compound; symmetry; theory; result; measured
LiBiO3; R-3c; SevenNet-0 (machine-learned potential); energy of formation -1.2 eV/atom; -
Li2AgSb; F-43m; PET-OMat-S (machine-learned potential); volume 18 Å³/atom; volume 17.83 Å³/atom (diffraction)